Computed values

* ZnRh3Te6 (zinc rhodium telluride) [P-31m], (0001)-oriented surface: learned potential, on a structure that it relaxed and DFT didn't adsorption energy of C by a learned potential, which relaxed the structure 4.80 eV, adsorption energy of CH3 by a learned potential, which relaxed the structure 0.43 eV, adsorption energy of C less that of CH3 by a learned potential, which relaxed the structure 4.37 eV
* CaRh2B2 (calcium rhodium boride) [Fddd]: r2SCAN energy of formation -0.70 eV per atom
* PrNiGe (praseodymium nickel germanide) [P4/nmm]: r2SCAN volume 20.3 Å³ per atom
* Pb2BiF7 [Cm]: PBEsol, on the structure from r2SCAN, of the electrons alone, at long wavelengths refractive index in PBEsol 1.871, birefringence in PBEsol 0.045
* CuI, doped with 10^16.5 cm⁻³ Zn, grown at 350 °C with anion share 0.75: HSE (33% exact exchange) with PBEsol spin-orbit shift acceptor level 0.150 eV
* In2PAs on AlGaSb2 at +0.25% strain, cation first: PBEsol size of the barrier's strain 2.81 %
* Na6AuSc5O12 (sodium gold scandium oxide) [P-1]: r2SCAN volume 12.0 Å³ per atom
* Pb2SiO5 [C2/c]: HSE06 calculated band gap 2.95 eV
* SrLaPt intermetallic [Cmcm]: PBE density 6.72 g/cm³, energy above competing phases 28 meV/atom, cohesive energy 4.54 eV/atom, states at Fermi level 0.90 per eV per atom
* CsSc5AlTe2 (cesium scandium aluminum telluride) [P4/mmm], (001)-oriented surface: PBE surface energy 0.19 J/m²
* Nb3SCl7 [P3m1]: HSE06 calculated band gap 1.73 eV
* Sr3Rh8B6 (strontium rhodium boride) [Fmmm]: r2SCAN net moment 0.00 μB per atom
* La2In [P63/mmc], (10-12) surface: r2SCAN+rVV10 work function 3.27 eV
* Y2HgS4 [Fd-3m], (100) surface: r2SCAN+rVV10 surface energy 0.67 J/m²
* Ca2Zn intermetallic [I4/mmm]: r2SCAN density 2.67 g/cm³, energy above competing phases 0 meV/atom, cohesive energy 2.06 eV/atom, states at Fermi level 0.80 per eV per atom
* La4AsO4I [Cmmm]: r2SCAN+rVV10 density 6.33 g/cm³, energy above competing phases 6 meV/atom, cohesive energy 6.44 eV/atom
* Bi2B8O15 [P-1]: r2SCAN depth of the self-trapped hole's level 2.14 eV, hole self-trapping energy 0.65 eV
* Si: silicon with 2 Si and 1 Sn added, structure a6ded5: PBEsol energy from the start -0.30 eV
* Cu4Zn4Sc2S9 (copper zinc scandium sulfide) [P3m1]: r2SCAN energy of formation -1.05 eV per atom
* CsIrGe (cesium iridium germanide) [Cmcm]: r2SCAN volume 37.5 Å³ per atom
* YPdGe2 [Immm], (105) surface: r2SCAN work function 4.05 eV
* Ca2(PF6)2ClF [P-1]: PBEsol ΔSCF, scaled to measurement energy of Ce³⁺'s lowest 4f-5d absorption 4.43 eV, energy of Ce³⁺'s 5d-4f emission 4.26 eV
* InNbTeO5(TeO3) [Pca21]: r2SCAN volume 13.4 Å³ per atom [measured: volume = 13.19 Å³/atom (298 K, diffraction)]
* AcThN2 (actinium thorium nitride) [R-3m], (10-17)-oriented surface: PBE surface energy 0.90 J/m²